formula	space group	system	functional	remark	calculated band gap [eV]	experimental value
barium lanthanum ruthenium oxide (Ba₂LaRuO₆)	P1̄, No. 2	(100) plane strained biaxially by +0.5%	DFT-HSE06	not the ground state	2.22	-
Heusler alloy GeRu₂Ti	-	[110]–[001] shear strain: +3.6%	DFT-HSE06	doubtful	0.45	-
AlB₂N₃	Cm, No. 8	-3% uniaxial deformation along [100]	vdW-DF-cx	-	2.49	-
ordered Sc₀.₈In₀.₂N	I4/m, No. 87	-	HISS+SOC	-	2.54	-
chromium silver selenide (CrAgSe₄)	P2/m, No. 10	-	DFT-r2SCAN	-	0.00	-
scandium orthotantalate (ScTaO₄)	I4̄m2, No. 119	-	DFT-r2SCAN	-	3.25	-
AsCa₂PS₆	R3, No. 146	(0001) plane strained biaxially by +1%	vdW-DF3-opt2	-	2.11	-
magnesium tungsten oxide (MgWO₄)	Cmcm, No. 63	-	DFT-HSE06	-	6.33	MgWO4 (wolframite, monoclinic, P2/c): band gap = 4.06 eV
BC8 elemental silicon	-	-	MS-B86bl	-	0.00	band gap = 0.03 eV (far-infrared transmission)
K2MgTe2	Ibam	-	PBEsol+D3(BJ)	-	2.24	-
AlBiLiO₆Sc	R3, No. 146	-1.5% uniaxial deformation along [11̄00]	SOGGA	-	1.34	-
intermetallic MgHfIrAl	F4̄3m, No. 216	-	GW (G0W0@PBE)	-	1.45	-
ilmenite-type MgGeO3	R-3	-1.5% biaxial strain in the (10-10) plane	DFT-HSE06	-	6.16	unstrained MgGeO3 (Pbca): optical gap = 5.68 eV (polycrystal, 295 K, diffuse reflectance)
intermetallic Nb₅Mo	Cmmm, No. 65	-3.6% uniaxial deformation along [010]	DFT-HSE06	-	0.00	-
Cl₂Pb₂SiSr	Immm, No. 71	-	DFT-HSE06	-	0.00	-
normal spinel magnesium aluminum oxide	-	-1.5% uniaxial deformation along [111]	DFT-HSE06	-	7.21	-